{"compound": "tetragonal Zn2SSe", "space_group": "P-4m2, No. 115", "method": "r²SCAN", "volume [Å³ per atom]": 21.1}
{"compound": "rhombohedral GaAlO3", "space_group": "R32, No. 155", "system": "+1.2% uniaxial deformation along [0001]", "method": "PET-OMAD-S+D3(BJ) (machine-learned potential)", "volume [Å³ per atom]": 9.1}
{"compound": "orthorhombic Ag2CuSn", "space_group": "Pmn21, No. 31", "system": "(100) biaxial strain, ε = -0.8%", "method": "MACE-MPA-0 (machine-learned potential)", "volume [Å³ per atom]": 17.7}
{"compound": "orthorhombic CeNi4Ge", "space_group": "Cmmm, No. 65", "method": "PBE", "volume [Å³ per atom]": 14.4}
{"compound": "orthorhombic Zn3PSb", "space_group": "Cmme, No. 67", "system": "at 16 GPa", "method": "LDA", "volume [Å³ per atom]": 16.4}
{"compound": "ZrSi2O6", "space_group": "C222", "system": "at 4 GPa", "method": "rigid-ion Morse (force field)", "volume [Å³ per atom]": 17.1}
{"compound": "rhombohedral CoPd", "space_group": "R-3m, No. 166", "system": "-1% uniaxial deformation along [0001]", "method": "PBEsol", "volume [Å³ per atom]": 12.7}
{"compound": "trigonal HgZnSe2", "space_group": "P3m1, No. 156", "system": "+2% uniaxial deformation along [0001]", "method": "PBE", "volume [Å³ per atom]": 27.7}
{"compound": "tetragonal La2CuSi", "space_group": "P4/mmm, No. 123", "method": "MACE-MPA-0 (machine-learned potential)", "volume [Å³ per atom]": 25.0}
{"compound": "LiAg3Pd2H4", "space_group": "Amm2", "system": "+1% uniaxial strain along [100]", "method": "r²SCAN", "volume [Å³ per atom]": 11.3}
{"compound": "tetragonal MgH2", "space_group": "P42/mnm, No. 136", "system": "at 16 GPa", "method": "PBE", "volume [Å³ per atom]": 8.2}
{"compound": "Rb2N2O3Se2S", "space_group": "Pm", "system": "-0.8% biaxial strain in the (001) plane", "method": "PBEsol", "volume [Å³ per atom]": 23.5}
{"compound": "trigonal MgBe2N2", "space_group": "P-3m1, No. 164", "method": "PET-MAD-S 1.6 (machine-learned potential)", "volume [Å³ per atom]": 7.6, "observed": "volume 7.70 Å³/atom (diffraction)"}
{"compound": "WTi3Si2Ge2", "space_group": "Pm", "system": "-3.6% biaxial strain in the (001) plane", "method": "PBEsol", "volume [Å³ per atom]": 14.4}
{"compound": "AuAg3In2", "space_group": "P-6m2", "system": "at 8 GPa", "method": "PBEsol", "volume [Å³ per atom]": 17.3}
{"compound": "trigonal SrZn2N2", "space_group": "P-3m1, No. 164", "method": "PET-OMAD-S (machine-learned potential)", "volume [Å³ per atom]": 13.2}